1. H6Th2Y (space group No. 139), spin-orbit: if heavy: the Boltzmann equation for a metal (on r2SCAN's electron-phonon coupling, with PBEsol's spin-orbit correction) intrinsic (phonon-limited) resistivity ρ at room temperature 11.81 micro-ohm cm, electrical resistivity due to phonon scattering at room temperature in the direction of highest conductivity (r²SCAN plus any spin-orbit coupling correction) 11.40 micro-ohm cm, resistivity along the most resistive direction divided by that along the least resistive (r²SCAN, any spin-orbit correction included) 1.06, electron mean free path λ at room temperature (r2SCAN, with any SOC correction) 21.5 nm, τ_Drude (300 K, r2SCAN, SOC-corrected where applicable) 36.8 fs, ρ(300 K) for 8 nm × 8 nm wire (r2SCAN, SOC-corrected where applicable) 23.1 micro-ohm cm
2. BaS2Sn2 (space group No. 164): r2SCAN+rVV10 volume 34.4 Å³/atom
3. Sr2LaCu3O6 (space group Cmcm): r2SCAN meta-GGA (remark: the magnetic order is undecided) largest site-resolved magnetic moment 0.47 μ_B, saturation magnetic polarisation J_s 0.13 T, absolute spin polarisation at the Fermi level 99 %, energetic preference for ferromagnetism over the lowest-lying alternative ordering 0.0 meV per magnetic atom
4. monazite NdO4V, temperature: 300: HSE06 hybrid DFT κ_L along c at room temperature (HSE06, phonon BTE) 2.24 W/(m·K)
5. O6SbSn2 (space group No. 136): r2SCAN+rVV10 net spin moment 0.00 μB per atom
6. Cu2LaO4 (space group No. 12), temperature: 300: HSE06 hybrid DFT relative contribution of four-phonon processes to the scattering of heat-carrying modes at room temperature, from the Boltzmann transport equation with HSE06 5.5 %, κ-weighted median phonon MFP (HSE06, BTE, 300 K) 18.9 nm
7. TaBO4 (space group I41/amd), temperature: 300: r2SCAN meta-GGA κ_ph ∥ c (300 K, BTE, r2SCAN) 52.17 W/(m·K)
8. ordered chalcopyrite P2SnZn: r2SCAN meta-GGA phononic thermal conductivity κ_ph parallel to the crystallographic a axis at room temperature from the BTE at the r2SCAN level 37.87 W/(m·K), κ_L along b at room temperature (r2SCAN, phonon BTE) 37.87 W/(m·K), κ_ph ∥ c (300 K, BTE, r2SCAN) 38.85 W/(m·K), Λ at κ_cum/κ_L = 0.5 (r2SCAN phonon BTE, 300 K) 415.1 nm, isotopically pure average lattice thermal conductivity at room temperature (r2SCAN, BTE) 43.63 W/(m·K), four-phonon contribution to the total scattering rate of heat-carrying phonons at room temperature (BTE, r2SCAN) 14.5 % [observed: thermal conductivity = 4.2 W/(m K) (polycrystal, 300 K, flash thermal diffusivity)]
9. Bi4Te5S (space group R-3m), (10-17) surface: r2SCAN+rVV10 surface energy γ 0.47 J/m2
10. Cu3GeO4 (space group No. 12), temperature: 300: Boltzmann equation in r2SCAN (remark: without scattering by spins) lattice thermal conductivity (κ_xx + κ_yy + κ_zz)/3 at room temperature (r2SCAN, BTE) 25.54 W/(m·K), lowest directional κ_L at room temperature (r2SCAN) 12.49 W/(m·K), lattice thermal conductivity anisotropy κ_max/κ_min at room temperature (r2SCAN) 2.8
11. AsHf (space group No. 160): r2SCAN+rVV10 shear elastic modulus 76 GPa, elastic modulus 193 GPa
12. Bi2MgTe4 (space group No. 166): HSE06 hybrid DFT theoretical lowest direct bandgap 1.21 eV
13. CdSSe (space group No. 198): HSE06 hybrid DFT theoretical energy gap 1.82 eV
14. Ge2Ni10O16Sb (space group No. 166): r2SCAN meta-GGA shear elastic modulus 72 GPa, elastic modulus 192 GPa
15. AlLiSe2 (space group No. 115): r2SCAN+rVV10 net spin moment 0.00 μB per atom
16. AsCdK (010) surface (space group No. 61): r2SCAN meta-GGA ionisation energy 3.06 eV
17. NaSe4Y3 (space group No. 65): Meep, on r2SCAN wire-grid polarizer extinction ratio at 248 nm 27.5 dB, wire-grid transmission for the passed polarisation at 248 nm 46 %
18. parawollastonite (CaO3Si): r2SCAN meta-GGA shear elastic modulus 51 GPa, elastic modulus 131 GPa
19. I7Nb3S (space group No. 12): r2SCAN+D4, an upper bound ferroelectric double-well depth 0.0 meV/atom, barrier height ΔE for switching the polarization from +P to −P 0.0 meV/atom
20. Cu2H (space group P-3m1): r2SCAN+rVV10 crystallographic density D_x 8.46 g/cm^3, energy relative to competing phases 104 meV/atom, cohesive energy 3.42 eV/atom, Fermi-level density of states 0.15 per eV per atom
21. Ge2LaNiSi (space group No. 107): r2SCAN meta-GGA shear elastic modulus 58 GPa, elastic modulus 147 GPa
22. RbAu3SnSi2Te6 (space group P3): r2SCAN+rVV10 net spin moment 0.00 μB per atom
23. La5Rh3 (space group No. 130): r2SCAN meta-GGA enthalpy of formation -0.66 eV/atom
24. Hg (space group No. 71): r2SCAN meta-GGA crystallographic density D_x 12.54 g/cm^3, cohesive energy 0.46 eV/atom, Fermi-level density of states 0.223 per eV per atom [observed: Hg (A10, R-3m): density = 14.24 g/cm³ (solid, X-ray); Hg (solid, R-3m): cohesive energy = 68 kJ/mol]